First-principles data

rhombohedral CdCl₂ (cadmium chloride) (space group R-3m), two-dimensional structure, 1 layer by r2SCAN+D3(BJ) => ionization energy 8.40 eV
monoclinic Ga₂Al₂P₃As(010) slab (space group Cm), 5.9 Å film by RPBE => ionization energy 5.57 eV
tetragonal InGaTe₅(100) slab (space group I-4), 11.9 Å film by DFT (PBEsol) => ionization energy 5.35 eV
tetragonal ordered Sc₀.₅Al₀.₅N(110) slab (space group P4/mmm), 4.3 Å film by r2SCAN meta-GGA => ionization energy 3.60 eV
monoclinic ordered Zr₀.₅Ti₀.₅O₂(001) slab (space group P2₁), 10.3 Å film by PBE+U => ionization energy 4.13 eV
ordered In₀.₅Ga₀.₅Te, two-dimensional structure by r2SCAN meta-GGA (remark: doubtful) => ionization energy 5.53 eV
wurtzite silicon carbide(11-20) slab, 6.2 Å film, hydrogen-capped by DFT (PBEsol) => ionization energy 5.28 eV
wurtzite gallium nitride(10-10) slab, 5.5 Å film by vdW-DF2 => ionization energy 5.95 eV; vs measured: GaN (P63mc): ionisation energy 7.5 eV (p-type; sum of electron affinity and band gap)
Mg4SeTe3 (space group Cm), (010) surface, 6.8 Å film by DFT (PBE) => ionization energy 5.77 eV
AlIn₇Ga₄Te₂Se₁₀, two-dimensional structure by DFT (PBE) (remark: doubtful) => ionization energy 5.78 eV
CaF2 (space group Fm-3m), (111) surface, 12.5 Å film by DFT (PBE) => ionization energy 7.68 eV; vs measured: CaF2 (Fm-3m): ionisation energy 11.96 eV (printed as work function, Fermi energy plus half the gap)
rhombohedral GeSb₂Se₂Te₂ (space group R3m), two-dimensional structure, 2 layers by LAK (remark: doubtful) => ionization energy 5.62 eV
Pb2Bi2Te5 (space group Cm), (010) surface, 12.7 Å film by HSE06@PBE => ionization energy 5.12 eV
orthorhombic ZnTiO₃ (zinc metatitanate) (space group Pna2₁), (010) surface plane, 10.2 Å film by PBE+U => ionization energy 6.58 eV
tetragonal Ga₂AlAs₃(100) slab (space group I-4m2), 10.2 Å film by LAK => ionization energy 5.39 eV
Cd2SnO4, (010) film, about 10 Å thick, with Zn for the outermost Cd by HSE06@PBE => ionization energy 8.03 eV
chalcopyrite copper indium diselenide(110) slab (space group I-42d), 6.1 Å film by HSEsol => ionization energy 5.87 eV; vs measured: CuInSe2 (I-42d): ionisation energy 5.65 eV (single crystal, (011) face, photoelectron spectroscopy)
trigonal SnO₂ (tin dioxide) (space group P3₂21), (0001) surface plane, 10.6 Å film by DFT (PBE) => ionization energy 7.45 eV; vs measured: SnO2 (P42/mnm): ionisation energy 7.9 eV (valence band maximum relative to vacuum)
skippenite (Bi₂Se₂Te) (space group R-3m), two-dimensional structure, 1 layer by DFT-LDA => ionization energy 5.98 eV
orthorhombic CrOCl (chromium(III) oxychloride) (space group Pmmn), two-dimensional structure, 1 layer by rVV10 => ionization energy 5.90 eV
orthorhombic SiO₂ (silica) (space group Pna2₁), (010) surface plane, 10.7 Å film by r2SCAN meta-GGA => ionization energy 8.27 eV; vs measured: SiO2 (amorphous): ionisation energy 9.4 eV
γ-CuBr (space group F-43m), (110) surface, 10.1 Å film by HSE06 hybrid DFT => ionization energy 6.16 eV
θ-alumina(100) slab (space group C2/m), 17.4 Å film by PBE0@PBE => ionization energy 8.61 eV
monoclinic Sn₃S₂Se₄ (space group C2/m), two-dimensional structure, 2 layers by PBE+D3(BJ) => ionization energy 6.00 eV
monoclinic In₄AlAs₂Sb₃(010) slab (space group Cm), 6.7 Å film by HSE06 hybrid DFT => ionization energy 5.17 eV
trigonal Ge₃C(11-20) slab (space group P3m1), 7.2 Å film by DFT (PBEsol) => ionization energy 4.45 eV
CaH2 (space group Fm-3m), (110) surface, 11.4 Å film by r2SCAN meta-GGA => ionization energy 3.13 eV
monoclinic SnSSe (space group C2/m), two-dimensional structure, 3 layers by PBEsol+D3 => ionization energy 6.28 eV
Ta2O5 (space group Cmmm), (010) surface, 13.1 Å film by RPBE => ionization energy 5.32 eV
Zr3Se2S4 (space group P-1), sheet, 2 layers by r2SCAN+D3(BJ) => ionization energy 6.45 eV
trigonal ZrSSe (space group P3m1), two-dimensional structure, 1 layer by r2SCAN meta-GGA (remark: doubtful) => ionization energy 6.17 eV
MgZnO2 (space group R3m), (11-20) surface, 6.5 Å film by HSE06@PBE => ionization energy 7.07 eV